DFT results

With r2SCAN+rVV10, we obtain for Re3InAs5Te (Fmm2, #42) an average volume per atom of 17.9 Å³ per atom. With HSE06, we obtain for Sr8LaTa6O24 (P1) an average volume per atom of 15.3 Å³ per atom. Calculations on CsNi4P3 (P4/mmm) with r²SCAN yield an average volume per atom of 17.0 Å³ per atom. With r²SCAN, we obtain for Ca4Y7Bi4NbS8 (P3m1, #156) an average volume per atom of 24.6 Å³ per atom. With r²SCAN, we obtain for V3(PO4)2 (P21/c, #14) an average volume per atom of 11.5 Å³ per atom. With r²SCAN, we obtain for Ta4BC3 (Pm-3m, #221) an average volume per atom of 11.3 Å³ per atom. With r²SCAN, we obtain for La6Pd3ZnSn2 (Amm2, #38) an average volume per atom of 28.5 Å³ per atom. Calculations on ScSbO2S (Pnma, #62) with HSE06+D3 yield an average volume per atom of 15.9 Å³ per atom. Calculations on GeNb2MoS6 (P6322, #182) with r²SCAN yield an average volume per atom of 19.3 Å³ per atom. With r²SCAN, we obtain for Fe3PdN (Pm-3m) an average volume per atom of 11.4 Å³ per atom. With r2SCAN+rVV10, we obtain for RhIr2S4 (C2/m) an average volume per atom of 15.9 Å³ per atom. With r²SCAN, we obtain for BaBe13 (P4/mbm, #127) an average volume per atom of 11.4 Å³ per atom. Calculations on P4O6 (P21/m) with r2SCAN+rVV10 yield an average volume per atom of 14.9 Å³ per atom. When it is measured, the volume is 16.60 Å³/atom (diffraction). Calculations on CaCo7Si3 (I4/mmm, #139) with r²SCAN yield an average volume per atom of 12.7 Å³ per atom. Calculations on AmF2 (Pnma, #62) with r²SCAN yield an average volume per atom of 15.3 Å³ per atom. Calculations on Mn2GeO4 (Imma) with r2SCAN+U yield an average volume per atom of 11.4 Å³ per atom.